Computed values

1. Li2BaSnSe4 (space group I-42m): r²SCAN+rVV10 volume 27 Å³/atom
2. SiB₂N₃ (space group Imm2): r2SCAN volume 11 Å³/atom
3. potassium tetrasilicate (space group P-3): r2SCAN volume 16 Å³/atom; vs experimental value: K2Si4O9 (P63/m): volume = 12.00 Å³/atom (diffraction)
4. AlTiO₃I (space group R-3): r2SCAN volume 20 Å³/atom
5. copper(I) phosphide (space group P6₃/mmc): r2SCAN volume 12 Å³/atom; vs experimental value: Cu3P (P63cm): volume = 12.61 Å³/atom (diffraction)
6. ZrGeSb (space group P4/nmm): r2SCAN volume 21 Å³/atom
7. Sm₂B₃C₂ (space group Cmmm): r2SCAN volume 13 Å³/atom
8. LiCrHf₂N₄ (space group I-4m2): r2SCAN volume 10 Å³/atom
9. NaNi₃SnS₂ (space group R-3m): r2SCAN volume 18 Å³/atom
10. ZrRhBi (space group F-43m): r²SCAN+rVV10 volume 22 Å³/atom
11. LiInF4 (space group Pbcn): r²SCAN+rVV10 volume 11 Å³/atom; vs experimental value: volume = 11.54 Å³/atom (diffraction)
12. ErScWO₆ (space group P312): r2SCAN volume 13 Å³/atom
13. iodine pentoxide (space group Cmc2₁): r²SCAN+D4 volume 16 Å³/atom
14. Bi₂ScO₄Br (space group P4/mmm): r2SCAN volume 16 Å³/atom
15. KSn₂ (space group Imma): r2SCAN volume 33 Å³/atom
16. Sr₂LuSbO₆ (space group Fm-3m): r2SCAN volume 14 Å³/atom